Calculated properties

crystal & space group & system & functional & remark & result & lab value \\
\hline
Zr2N2S & P63/mmc & As substituting for S, 12.5% As & r²SCAN & - & lattice constant a 3.617 Å; lattice constant c 12.97 Å; mean distance from the doped site to its 12 nearest neighbours 3.022 Å; change in volume per atom 0.782 % & - \\
ordered Ge0.75Sn0.25 & P-4m2 & neutral native Sn interstitial (Sn(i)), simulation box of 32 atoms & PBEsol & doubtful: a label or description may not fit the structure that was computed & density of states within about 0.4 eV of the Fermi level 0.124 states/eV per atom & - \\
Al & Fm-3m & (111) surface, 18.7 Å film & PBE & - & density of states within about 0.2 eV of the Fermi level 0.410 states/eV per atom & - \\
orthorhombic tin(II) sulfide & Pnma & sheet, 3-layer-thick film & r2SCAN+rVV10 & - & cleavage energy 0.5 J/m2 & - \\
B1 zinc(II) oxide & - & - & r²SCAN & - & volume 10 Å³/atom & ZnO (P63mc): volume 11.90 Å³/atom (293 K, diffraction) \\
rutile SnO2 & P42/mnm & (110) surface, 10.1 Å film & PBEsol & - & calculated smallest direct gap 0.840 eV & bulk SnO2 (P42/mnm): band gap 3.5 eV (approximate) \\
α-stannous oxide & - & sheet, 3-layer-thick film & PBE+D3(BJ) & - & electron affinity 3.8 eV & SnO (P4/nmm): electron affinity 3.8 eV (printed film about 4 nm thick, UPS) \\
ordered InP0.4As0.4Sb0.2(100) & I-4m2 & film thickness 8.6 Å & PBE & - & ionization energy 4.7 eV & - \\
ordered GaSe0.5S0.5 & - & sheet & LDA & - & calculated widest gap near the Fermi level 1.977 eV; calculated gap between filled and empty levels 1.977 eV & - \\
IrPtPd2Si4 & Pm & neutral Pd vacancy (VPd) (next to 2 Pd, 2 Pt and 6 Si), pure-element reservoirs, 32-atom supercell & r²SCAN & - & formation energy 2.1 eV & - \\
ordered Ta0.75Nb0.25SiC2 & P3m1 & neutral Ta vacancy (VTa) (site 1 of 3), simulation box of 48 atoms & PBEsol & - & density of states within about 0.4 eV of the Fermi level 0.259 states/eV per atom & - \\
HfSn2S4Se2 & Cm & sheet, 2-layer-thick film & PBE+D3(BJ) & - & cleavage energy 0.4 J/m2 & - \\